First-principles data

Al3Pt2 in P-3m1, No. 164 / PBE+D3 / formation energy -0.96 eV per atom [expt.: formation enthalpy = -475 kJ/mol, or -0.9846 eV/atom (quoted from the de Boer and Pretorius compilations)]